Simulation summary

1. NaLiSe (space group P4/nmm, No. 129): mTASK (remark: doubtful) harmonic average of the effective mass of holes over crystal directions 0.861 mₑ
2. Be2Hg2Zn3Te7 (space group R3m, No. 160): HSE06 calculated Eg^dir 1.401 eV
3. 4H-silicon carbide (space group P63mc, No. 186): B1WC average volume per atom 10.2 A^3/atom; vs experiment: SiC (24-layer polytype, R3m): volume 10.37 Å³/atom (diffraction)
4. CuHf2Bi3 (space group P-4m2, No. 115): HSE06 density of states within about 0.2 eV of the Fermi energy 0.373 states/eV per atom, polycrystalline shear modulus in the Voigt-Reuss-Hill approximation 40.88 GPa, Young's modulus (Voigt–Reuss–Hill average) 106.2 GPa, elastic stiffness constant C11 124.6 GPa, elastic stiffness constant C12 77.49 GPa, elastic stiffness constant C13 58.95 GPa
5. LaSc2LuO6 (space group P3m1, No. 156), lattice fixed to that of LaY2LuO6: r2SCAN εs 37.7
6. ordered Cd0.25Zn0.75Se (space group P-4m2, No. 115): r2SCAN unit-cell parameter a 4.073 Å, c lattice constant 11.65 Å, volumetric mass density 5.367 g cm⁻³, average nearest-neighbor distance ⟨dNN⟩ 2.483 Å
7. Ta8Ir (space group I4/mmm, No. 139), lattice fixed to that of V8Ir: r2SCAN lowest zone-centre optic mode frequency (negative when imaginary) 136.1 cm⁻¹
8. Ba2AlAu (space group P3m1, No. 156), lattice fixed to that of Ba2MgAu: WC density of states within about 0.2 eV of the Fermi energy 1.050 states/eV per atom, avg. Fermi velocity vF 2.768 10⁵ m/s
9. AlInGaBAs4 (space group Pm, No. 6), P = 1.5 GPa: PBEsol average volume per atom 21.1 A^3/atom
10. PtPbBiO6 (space group P312, No. 149), (0001) plane strained biaxially by +1.2%: HSE06 average volume per atom 13.8 A^3/atom
11. ScRhS (space group F-43m, No. 216): PBEsol (remark: without LO-TO splitting) maximum zone-center phonon frequency (no LO-TO splitting) 255 cm⁻¹
12. W2V2CN3 (space group Cmmm, No. 65): HSE06 formation enthalpy -0.28 eV/atom
13. RbGaF3 (space group P-1, No. 2): r2SCAN εs 5.7
14. NaIrTe2 (space group P63/mmc, No. 194): SCAN (remark: doubtful) harmonic average of the effective mass of holes over crystal directions 0.546 mₑ
15. InGa5Te3Se3 (space group Cm): PET-OMAD-S+D3(BJ) (machine-learned potential) (remark: without LO-TO splitting) maximum zone-center phonon frequency (no LO-TO splitting) 288 cm⁻¹
16. SrY2Te4 (space group P2/m): SevenNet-0 (machine-learned potential) average volume per atom 37.5 A^3/atom